At the DFT-PBE level, a neutral Si interstitial in GeSi4 [R3m] (40-atom cell, Si-rich) (remark: doubtful: it includes the strain energy of another functional's geometry) shows a formation energy of 3.8 eV.

According to DFT-r2SCAN, NiLa2O4 [Fmmm, No. 69] has a density of states within about 0.4 eV of the Fermi level of 0.255 states/eV per atom, a spin polarisation near the Fermi level of -62.37 % and a largest spin moment on one atom of 1.046 μB. Experimentally, NiLa2O4 (P42/ncm) has an ordered moment of 1.7 μB (for Ni, roughly).

According to PET-OMat-S (machine-learned potential), a (100)-oriented surface of Al2NiPt [Pmn2_1, No. 31] (4.1 Å thin film) has a surface energy of 1.6 J/m².

At the DFT-PBEsol level, Mo2Ta [Cmcm, No. 63] shows a lattice constant a of 3.169 Å, a lattice constant b of 13.53 Å, a lattice constant c of 4.482 Å, a density of 12.89 g/cm³, a mean distance to the nearest neighbour of 2.706 Å and a shortest distance between two atoms of 2.686 Å.

At the DFT-r2SCAN level, monoclinic nickel diphosphide [C2/c, No. 15] shows a lattice constant a of 6.461 Å, a lattice constant b of 5.568 Å, a lattice constant c of 5.591 Å, a density of 4.562 g/cm³, a mean distance to the nearest neighbour of 2.193 Å and a β of the conventional cell of 119.2 °. Experimentally, it has a = 6.374, b = 5.616, c = 5.629 Å (single crystal, 100 K, single-crystal X-ray diffraction, on the paper's own axes) and a density of 4.62 g/cm³.

At the DFT-r2SCAN level, Al4PbSnO8 [Pm, No. 6] shows an energy of mixing from PbAl2O4 and SnAl2O4 in the Ama2 structure of -2.135 meV/atom.

At the SevenNet-l3i5 (machine-learned potential) level, Cl on the S site (ClS) in LiGaS2 (lithium gallium sulfide) [P-3m1, No. 164] (on 1 of 18 sublattice sites) shows a substitution energy of -0.9 eV.

At the DFT-r2SCAN level, Al4BiLa3O12 [Im-3m, No. 229] (remark: doubtful: the cell and its end members may not have kept one structure) shows an energy of mixing from LaAlO3 and BiAlO3 in the Pm-3m structure of -2.031 meV/atom.

According to DFT-r2SCAN, GaInP2 [Cm, No. 8] has a formation energy of -0.3 eV per atom.

According to DFT-PBEsol, PtRuNb2 [P4/mmm, No. 123] has a density of states within about 0.4 eV of the Fermi level of 0.812 states/eV per atom.

According to DFT-PBEsol, MgGeAs2 [I-42d] has a volume of 25 Å³ per atom.

According to EAM (force field), Ta2WMo2 [C2/m] has a bulk modulus of 245 GPa.

According to DFT-PBE, MoSi2-type AlAu2 (remark: doubtful: it includes the strain energy of another functional's geometry) has a formation energy of -0.3 eV per atom. In experiments on AlAu2 (γ), the formation enthalpy is -104.7 kJ/mol.

At the rVV10 level, PdTaNbSe6 [Cm] shows a density of states within about 0.4 eV of the Fermi level of 0.223 states/eV per atom.

At the DFT-PBEsol level, O substituting for N (next to 3 Hf and 3 Zr) in HfTaZrN3 [P3m1] (8.33% O) shows a lattice constant a of 3.162 Å, a lattice constant c of 7.751 Å, a mean distance from the doped site to its 6 nearest neighbours of 2.321 Å and a change in volume per atom of 0.160 %.

At the DFT-r2SCAN level, SnSi5C2 [P-42m, No. 111] (remark: doubtful: the cell and its end members may not have kept one structure) shows an energy of mixing from Sn3Si5 and Si5C3 in the P-43m structure of 301.3 meV/atom.

According to DFT-PBEsol, Sn4AuPt3La2 [Amm2, No. 38] has a density of 11.21 g/cm³, a mean distance to the nearest neighbour of 2.797 Å, a lattice constant a of 6.444 Å, a lattice constant b of 6.428 Å, a lattice constant c of 10.98 Å and a mean distance from Sn to its 4 nearest neighbours of 2.687 Å.

According to DFT-PBEsol, tetragonal PdBi2 has a density of states within about 0.2 eV of the Fermi level of 0.425 states/eV per atom and a mean Fermi velocity of 8.484 10⁵ m/s.

According to DFT-PBEsol, the (11-20) surface of CdZnS2 [P3m1] (3.9 Å film) has a calculated band gap of 2.7 eV.

According to DFT-PBE, a neutral Rb vacancy defect (VRb) in rock-salt rubidium bromide (32-atom supercell) (remark: doubtful) has a net spin moment of the cell of 0.925 μB.

According to DFT-PBEsol, a (110)-oriented surface of gallium(III) antimonide-I (17.6 Å thin film) (remark: doubtful: it includes the strain energy of another functional's geometry) has a surface energy of 0.6 J/m².

According to PW91, a (100)-oriented surface of BaTeS2 [P-42_1m, No. 113] (14.4 Å thin film) (remark: doubtful: it includes the strain energy of another functional's geometry) has a surface energy of 0.3 J/m².

According to HSE03, a sheet of BN [Fmm2] (4 layers) has an ionization potential of 6.4 eV.

At the PBE+D3(BJ) level, a 2D sheet of Mo2SSe3 [Cm, No. 8] (1-layer-thick film) shows a cleavage energy of 0.5 J/m².

At the DFT-r2SCAN level, a neutral Ta vacancy in TaMoN2 [P63/mmc] (32-atom cell, from the pure elements) shows a formation energy of 3.4 eV.

At the optB88-vdW level, Ti2Te2P [R-3m] shows a formation energy of -0.9 eV per atom.

According to MACE-MPA-0 (machine-learned potential), SrBaTe4O12 [Amm2, No. 38] (remark: doubtful: the cell and its end members may not have kept one structure) has an energy of mixing from BaTe2O6 and SrTe2O6 in the Cmcm structure of 0.711 meV/atom.

At the DFT-PBE level, the (11-20) surface of Cd4SeTe3 [R3m] (4.6 Å film) shows an ionization potential of 5.5 eV.

At the RPBE level, cubic zirconium mononitride shows a density of states within about 0.4 eV of the Fermi level of 0.313 states/eV per atom.

At the PBEsol+D3 level, a (110)-oriented surface of CsCl-type potassium iodide (15.4 Å thin film) shows an electron affinity of 2.2 eV. In experiments on KI (Fm-3m), the electron affinity is 1.1 eV.

According to MACE-MPA-0+D3(BJ) (machine-learned potential), SnZr2GeSi2N8 [Pm, No. 6] has a volume of 14 Å³ per atom.

At the revPBE level, a neutral As vacancy (site 2 of 7) in In2Ga5As7 [P1] (28-atom cell, from the pure elements) (remark: doubtful: it includes the strain energy of another functional's geometry) shows a formation energy of 2.5 eV.